Calculated properties

Sr3Al3N5 [P-1]; a learned potential, on a structure that the potential relaxed and DFT didn't; volume after relaxation with a machine-learning interatomic potential instead of DFT 14.52 A^3/atom; ΔE_f with both energy and relaxation from an ML potential instead of DFT -1.260 eV/atom; MLIP energy above competing phases (MLIP-relaxed structure, no DFT relaxation) -2 meV/atom
NaAgCdS2 [P2/m]; r2SCAN+rVV10; mean atomic volume 21.1 A^3/atom
Ni3(PO4)(P2O7) [P21/c]; r2SCAN+U; enthalpy of formation -1.97 eV/atom
LiCN [Pnma]; DFT (r2SCAN); bulk modulus 8 GPa
ZrNbGa (0001) [P63/mmc]; DFT (r2SCAN); surface energy per unit area 2.14 J m⁻²
Li2(BF4)F [I41/amd]; the RPA on formation and cohesion (on r2SCAN's orbitals); RPA cohesive energy 4.62 eV/atom; RPA formation energy -3.11 eV/atom
TeCl [C2/m]; r2SCAN+rVV10; magnetic moment per atom 0.00 μ_B/atom
CaAgBi (11-20) [P63mc]; DFT (r2SCAN); WF 3.85 eV
rhombohedral aluminum carbide [R-3m]; hybrid DFT (HSE06); theoretical smallest direct band-gap energy E_g,dir 2.89 eV
La3CoSi2 [Pnma], (301) surface; DFT (r2SCAN); surface energy per unit area 0.91 J m⁻²
post-perovskite CaPtO3; DFT (r2SCAN); enthalpy of formation -1.79 eV/atom
CaPrNi2O6 [Pmn21]; DFT (r2SCAN); bulk modulus 184 GPa
LaMnSi [P4/nmm]; revTPSS; maximum local magnetic moment 1.91 μB; μ_0M_s 0.36 T; abs(P(E_F)) 74 %; energy change from FM to the most stable non-FM ordering 8 meV per magnetic atom [measured: ordered moment = 3.27 μB (powder, for Mn, 1.4 K, neutron diffraction), saturation moment per atom = 0.08 μB (PbFCl type)]
Mg2HgZnS4 [I-42m]; hybrid DFT (HSE06); theoretical band gap E_g 2.83 eV
Ti5TaOs4 [R-3m]; DFT (r2SCAN); enthalpy of formation -0.59 eV/atom
FeNiSi (101) [Pnma]; DFT (r2SCAN); WF 4.55 eV